B2 CoGa (Pm-3m, No. 221) / vdW-DF-C09 / density of states within about 0.2 eV of the Fermi energy 0.651 states/eV per atom / average band velocity magnitude at EF 2.638 10⁵ m/s
WMoSe3Te (P3m1, No. 156), uniaxial strain ε = -1.5% along [11-20] / GW (G0W0 from PBE) (remark: doubtful) / calculated E_gap 1.02 eV
InGaAl2N4 (P3m1), +1% uniaxial strain along [1-100] / PBEsol / unit cell dimension a 3.245 Å / cell parameter along the c axis 10.55 Å / density 5.119 g/cm³ / average distance from each atom to its closest neighbor 1.930 Å / shortest N nearest-neighbour distance 1.871 Å / longest N bond length in the first coordination shell 2.183 Å
Pb4Cd4S7Se (Cm, No. 8), uniaxial strain ε = +1.2% along [001] / PBEsol / calculated E_gap 1.29 eV
Al4P3As (I-42m), +1% biaxial strain in the (001) plane / LDA / calculated E_gap 1.27 eV
Ag2InGe (Fm-3m, No. 225), lattice fixed to that of Ni2InGe / PBE / density of states within about 0.2 eV of the Fermi energy 0.467 states/eV per atom / average band velocity magnitude at EF 8.363 10⁵ m/s
Sr2TiBiO6 (P4/mmm, No. 123) / LDA / density of states within about 0.2 eV of the Fermi energy 0.096 states/eV per atom
Sr3ZrTi2O9 (P-3m1, No. 164) / MACE-MPA-0+D3(BJ) (machine-learned potential) / bulk modulus K 170 GPa
ZrNb4N5 (I4/mmm) / r2SCAN (remark: doubtful: it includes the strain energy of another functional's geometry) / ΔHf -1.33 eV atom⁻¹
Ca3RuFeO6 (R-3c) / PBE+U / ΔHf -2.49 eV atom⁻¹
MoCoAl10 (R-3, No. 148), biaxial ε∥ = +1.6%, (0001) plane / PET-OMat-S (machine-learned potential) / E_strained − E_unstrained 4.323 meV atom⁻¹ / avg. in-plane stress (+ = tension) 2.728 GPa
Ru2Al9 (P21/c) / SevenNet-0 (machine-learned potential) / Hill shear modulus 12.67 GPa / E_Hill 35.95 GPa
YRu3Al2 (P6/mmm, No. 191) / PBE / density of states within about 0.2 eV of the Fermi energy 1.176 states/eV per atom
CaMg2Sb2 (P-3m1, No. 164), biaxial ε∥ = -0.75%, (0001) plane / PBEsol / atomic volume 27.6 Å³/atom; vs experiment: unstrained CaMg2Sb2 (P-3m1): volume 28.51 Å³/atom (diffraction)
VRuO4 (Cmmm, No. 65), lattice fixed to that of NbRuO4 / LDA / average distance from each atom to its closest neighbor 1.964 Å / mean distance d_avg of the 6 nearest atoms from the V site 1.966 Å
tetragonal calcium wolframate, biaxial ε∥ = -3%, (001) plane / PBE (remark: doubtful) / E_strained − E_unstrained 13.46 meV atom⁻¹
Y2InBN4 (Cm, No. 8) / revPBE / calculated E_gap 0.35 eV
HgCdSeTe (P222_1, No. 17) / PBEsol / atomic volume 31.4 Å³/atom
ScSbSe2Te, two-dimensional (2D) nanosheet, +2% equibiaxial in-plane strain / LDA / average distance from each atom to its closest neighbor 2.778 Å / distance between the outermost atomic planes 6.527 Å / shortest Sc nearest-neighbour distance 2.789 Å / longest Sc bond length in the first coordination shell 2.813 Å
PbSnBr2I2 (Pm, No. 6), biaxial ε∥ = +2.4%, (001) plane / HSE06@PBE / calculated minimum direct band gap 2.488 eV
Ni5Au2 (C2/m, No. 12), biaxial ε∥ = -2%, (001) plane / MACE-MPA-0 (machine-learned potential) / atomic volume 12.7 Å³/atom
tetragonal magnesium difluoride, uniaxial strain ε = -4.5% along [100] / PBEsol / E_strained − E_unstrained 5.315 meV atom⁻¹ / uniaxial stress (tension positive) -3.164 GPa
Ge4STe3 (Pm, No. 6), biaxial ε∥ = +1.5%, (010) plane / r2SCAN+rVV10 / longest S bond length in the first coordination shell 2.544 Å / strain perpendicular to the (010) plane -0.712 %
GaN (gallium mononitride) (P6_3/mmc, No. 194) / LDA / Hill shear modulus 94.07 GPa / E_Hill 239.9 GPa / energy relative to wurtzite 249.8 meV atom⁻¹ / polycrystalline Poisson's ratio ν (Hill average) 0.275 / aggregate compressional wave velocity VP 6.931 km s⁻¹; vs experiment: GaN (P63mc): Young's modulus 294 GPa, Poisson's ratio 0.18 (single crystal, 298 K); GaN (wurtzite, P63mc): shear modulus 121 GPa (single crystal, indentation), longitudinal speed of sound 8 km/s
W2SSe3 (P3m1, No. 156) / HSE06@PBE / calculated E_gap 1.22 eV
NaNbCl6 (sodium hexachloroniobate(V)), two-dimensional (2D) nanosheet, +1.5% equibiaxial in-plane strain / PBEsol / average distance from each atom to its closest neighbor 2.408 Å
Co3NiSi4 (R3, No. 146), biaxial ε∥ = +1.5%, (0001) plane / PBE / strain perpendicular to the (0001) plane -1.075 %
B2 nickel monoaluminide (Pm-3m, No. 221) / r2SCAN / density of states within about 0.2 eV of the Fermi energy 0.400 states/eV per atom / average band velocity magnitude at EF 7.555 10⁵ m/s
AlMo (Cmmm) / MACE-MPA-0 (machine-learned potential) (remark: without LO-TO splitting) / highest Γ-point phonon frequency 280 cm^-1
Ru3Cu4Al3 (Pm), at 5 GPa / r2SCAN / longest Cu bond length in the first coordination shell 3.034 Å / relative volume variation -2.589 %
GaAlO3 (R3c, No. 161) / HSE06 / calculated E_gap 5.42 eV; vs experiment: GaAlO3 (alloy, R-3c): band gap 6.45 eV (film, XPS energy-loss onset)
Na2InScO4 (P-3m1) / MACE-MPA-0 (machine-learned potential) / minimum optical phonon frequency ω_min at the Γ point (imaginary modes negative) -96.84 cm^-1